Computed values

LDA predicts that LiAg2TaSe4 [I-4] (-4.5% uniaxial strain along [100]) has a calculated band gap of 1.01 eV. HSE06+D3(BJ) gives C10H8N2O2 [P21/c] a calculated smallest direct gap of 4.026 eV. HISS gives Mo3TaSe6Te2 [Cm] (uniaxially strained by +1% along [100]) a calculated band gap of 0.00 eV. LDA predicts that Ti3SiGe [Cmcm] has a formation energy of -0.48 eV per atom. HSE06 predicts that Cu3AgNb4O12 [P1] has a calculated smallest direct gap of 2.051 eV. PET-OMAD-S (machine-learned potential) gives SnTi [P63/mmc] (remark: without LO-TO splitting) a highest zone-center phonon of 286 cm⁻¹. optB88-vdW predicts that Nb2CSe2 [R-3m] (+2% biaxial strain in the (0001) plane) (remark: doubtful: the average over energy may be far from the value at the Fermi level itself, and can even change the other way) has a density of states within about 0.2 eV of the Fermi level of 0.260 states/eV per atom. r2SCAN predicts that NbTa4CrC6 [P2/m] has a volume of 10.9 Å³ per atom. HSE06+D3 gives C7H5NO5 [P-1] (ε_biax = +0.75% in the (001) plane) a lattice constant a of 5.115 Å, a lattice constant b of 8.879 Å, a lattice constant c of 9.271 Å, a density of 1.700 g/cm³, a mean distance to the nearest neighbour of 1.151 Å and a shortest distance from H to its first shell of neighbours of 0.985 Å. As measured, C7H5NO5 (P-1) has a = 5.125, b = 8.776, c = 9.267 Å (single crystal, 120 K, single-crystal diffraction, on the paper's own axes). PBEsol0 gives MoSc6O12 [R-3] a bulk modulus of 190 GPa. HSE06 predicts that lithium niobate-type TiMgO3 has a calculated band gap of 5.18 eV. In the lab, TiMgO3 (R-3) shows a band gap of 3.7 eV (298 K). mBEEF predicts that PbAu3La4 [Pmm2] (same cell size and shape as La4Au3Ge) has a density of states within about 0.2 eV of the Fermi level of 0.849 states/eV per atom.